First-principles data

Compound & Symmetry & System & Theory & Volume [Å³ per atom] & lab value \\
\hline
MgZrCu$_{4}$ & F-43m, cubic & - & WC & 14.2 & - \\
Ga$_{5}$AlSb$_{6}$ & P31m, trigonal & - & DFT-r2SCAN & 28.9 & - \\
2H-silicon carbide & P6$_{3}$mc, hexagonal & -0.8% uniaxial strain along [1-100] & PET-OMat-S (machine-learned potential) & 10.4 & unstrained SiC (P63mc): volume 10.34 Å³/atom (diffraction) \\
TiAs & P-6m2 & - & HISS & 17.2 & - \\